Computed values

Measurements on ZnO (P63mc) find a volume of 11.90 Å³/atom (293 K, diffraction). We ran GGA-PBE on B3 zinc monoxide and found that its volume per atom is 12.4 Å³ per atom. When HfWTiC (space group No. 187) is calculated with optB86b-vdW, the calculated band gap is 0.00 eV. When NaBr (Fm-3m) is measured, the volume is 26.64 Å³/atom (diffraction). When B1 sodium bromide is calculated with r²SCAN, the volume per atom is 26.1 Å³ per atom. We ran r²SCAN on VW₃N₄ (space group No. 187) and found that its single-crystal elastic constant C33 is 766.7 GPa, its single-crystal elastic constant C44 is 155.4 GPa, its Poisson's ratio (Voigt–Reuss–Hill average) is 0.275, its vL (polycrystal) is 6.854 km/s, its polycrystalline transverse sound velocity is 3.818 km/s and its θD from the mean sound velocity is 591.6 K. When GeSi₇ (space group No. 121) is calculated with r²SCAN, the volume per atom is 20.4 Å³ per atom. We ran GGA-PBEsol on Ba2CuO2Br (space group R-3m) (remark: without LO-TO splitting) and found that its maximum zone-center phonon frequency (no LO-TO splitting) is 644 1/cm. Measurements on AgAl (R-3m) find a volume of 17.18 Å³/atom (diffraction). We ran PET-OMAD-S (machine-learned potential) on AgAl (space group No. 164) and found that its volume per atom is 16.3 Å³ per atom. When BP (zincblende, F-43m) is measured, the electron mass is 0.67 m_e (300 K). We ran GGA-PBE on wurtzite boron monophosphide and found that its me* is 0.35 mₑ. We ran GGA-PBEsol on BeZnSeTe (space group No. 160) and found that its bulk modulus B is 63 GPa. We ran r²SCAN on NbTa₃ (space group No. 123) and found that its single-crystal elastic constant C13 is 158.6 GPa, its single-crystal elastic constant C33 is 265.5 GPa, its single-crystal elastic constant C44 is 60.22 GPa, its direction-averaged Drude plasma frequency is 8.664 eV, its intraband plasma energy for polarisation parallel to the basal plane is 8.605 eV and its c-axis Drude plasma frequency is 8.781 eV. In experiments on unstrained GaSb (F-43m), the transverse speed of sound is 2.52 km/s. In experiments on unstrained GaSb (zincblende, F-43m), the Debye temperature is 266 K (300 K). We ran GGA-PBEsol on gallium(III) antimonide-I ((001) biaxial strain, ε = -2%) and found that its polycrystalline transverse sound velocity is 2.342 km/s and its θD from the mean sound velocity is 256.1 K. When Ag₂CuAl (space group No. 156) is calculated with GGA-PBEsol, the electron-phonon resistivity at 300 K is 6.6 μΩ-cm. In the lab, BeO (P63mc) shows a band gap of 10.6 eV. We ran mBJ on BeO (space group P42/mnm) and found that its calculated smallest valence-to-conduction band gap at the same k-point is 9.313 eV. When Al4Sb3P (space group P-43m) is calculated with GGA-PBEsol, the highest Γ-point phonon frequency of the simulation cell is 362.6 1/cm and the enthalpy of mixing ΔH_mix from the F4̄3m end members AlP and AlSb is 47.34 meV atom⁻¹. We ran GGA-PBEsol on MgCdS2 (space group R3m) and found that its VRH shear modulus G is 17.64 GPa, its Young's modulus (Voigt–Reuss–Hill average) is 48.18 GPa, its single-crystal elastic constant C11 is 90.01 GPa, its single-crystal elastic constant C12 is 48.24 GPa and its single-crystal elastic constant C13 is 41.68 GPa. In experiments on CaF2 (Fm-3m), the thermal conductivity is 10 W/(m K) (fluorite, 273 K). We ran PET-OMat-S (machine-learned potential) on cubic calcium difluoride and found that its orientation-averaged phonon thermal conductivity at 300 K is 6.930 W/m·K and its direction-averaged lattice contribution to the thermal conductivity at 300 K with every element isotopically pure is 6.955 W/m·K.